Task: estimate the r²SCAN result for tetragonal Mn-Co-Pt compound Mn4Co3Pt (P4/mmm, tetragonal).
Answer: mean atomic volume 12.4 A^3/atom

Q: What does PBEsol give for orthorhombic Cu-Co-Sn compound CuCo2Sn2 (Pmma, orthorhombic) ((100) biaxial strain, ε = +0.8%)?
A: The mean atomic volume is 15.0 A^3/atom.

Q: What does rev-vdW-DF2 give for SnZnSe2 (P3m1)?
A: The mean atomic volume is 27.9 A^3/atom.

Task: estimate the r²SCAN result for cubic niobium vanadium bromide (NbVBr6) (Fm-3m, cubic).
Answer: mean atomic volume 34.8 A^3/atom

Task: estimate the PBEsol result for tetragonal Cr-Rh-Ni-Al compound CrRh4NiAl2 (P4/mmm, tetragonal).
Answer: mean atomic volume 12.9 A^3/atom

Task: estimate the r²SCAN result for NbRuIr2 (P4/mmm).
Answer: mean atomic volume 14.7 A^3/atom

Q: What does MS1 give for L12 FePd3 (ferromagnetic order)?
A: The mean atomic volume is 14.1 A^3/atom.

Q: What does PBEsol give for orthorhombic strontium copper oxide (Sr2Cu3O5) (Immm, orthorhombic)?
A: The mean atomic volume is 12.2 A^3/atom.

Task: estimate the MACE-MPA-0 (machine-learned potential) result for monoclinic indium pyrosilicate (In2Si2O7) (C2/m, monoclinic) (+1% uniaxial strain parallel to [001]).
Answer: mean atomic volume 12.5 A^3/atom
Experiment gives unstrained In2Si2O7 (C2/m) a volume of 11.89 Å³/atom (300 K, diffraction).

Q: What does TM give for tetragonal cesium silver carbide (CsAgC2) (P4_2/mmc, tetragonal)?
A: The mean atomic volume is 28.7 A^3/atom.

Task: estimate the PBEsol result for orthorhombic lead tin magnesium selenide (PbSnMgSe3) (Imm2, orthorhombic).
Answer: mean atomic volume 25.3 A^3/atom

Task: estimate the PET-OMat-S (machine-learned potential) result for ZrWGe (P4/nmm).
Answer: mean atomic volume 18.0 A^3/atom

Q: What does r²SCAN give for Sc5PAs4 (Immm)?
A: The mean atomic volume is 20.2 A^3/atom.

Q: What does EAM (force field) give for purple plague (AuAl2) (Fm-3m) (-2% biaxial strain in the (111) plane)?
A: The mean atomic volume is 20.2 A^3/atom.
Measurements on unstrained AuAl2 (Fm-3m) find a volume of 18.00 Å³/atom (diffraction).

Task: estimate the r²SCAN-L result for tetragonal hafnium tungsten nitride (HfW2N) (P4/nmm, tetragonal).
Answer: mean atomic volume 14.0 A^3/atom

Task: estimate the HSE06+D3 result for epsilon-tellurium(IV) iodide ((001) biaxial strain, ε = -2.4%).
Answer: mean atomic volume 43.5 A^3/atom

Q: What does SevenNet-l3i5+D3(BJ) (machine-learned potential) give for CdAl2O4 (P21/m)?
A: The mean atomic volume is 10.4 A^3/atom.

Q: What does LDA give for PbInN (P4/nmm)?
A: The mean atomic volume is 19.4 A^3/atom.

Task: estimate the HSE06 result for orthorhombic Ba-Zn-Al compound Ba2ZnAl (Imm2, orthorhombic).
Answer: mean atomic volume 33.3 A^3/atom

Q: What does PBEsol give for tetragonal Ga2PAs (P-4m2, tetragonal)?
A: The mean atomic volume is 21.3 A^3/atom.

Q: What does SG4 give for trigonal Sr2SH2 (P-3m1, trigonal)?
A: The mean atomic volume is 20.5 A^3/atom.

Q: What does PBEsol give for orthorhombic Ta-Rh compound TaRh5 (Cmmm, orthorhombic) ((010) biaxial strain, ε = +1%)?
A: The mean atomic volume is 14.2 A^3/atom.

Task: estimate the r²SCAN+D3(BJ) result for monoclinic HfPt2Se4Te2 (Cm, monoclinic) ((001) biaxial strain, ε = -2%).
Answer: mean atomic volume 24.0 A^3/atom

Q: What does PBEsol give for rhombohedral Sc6C3N2 (R-3m, rhombohedral)?
A: The mean atomic volume is 14.9 A^3/atom.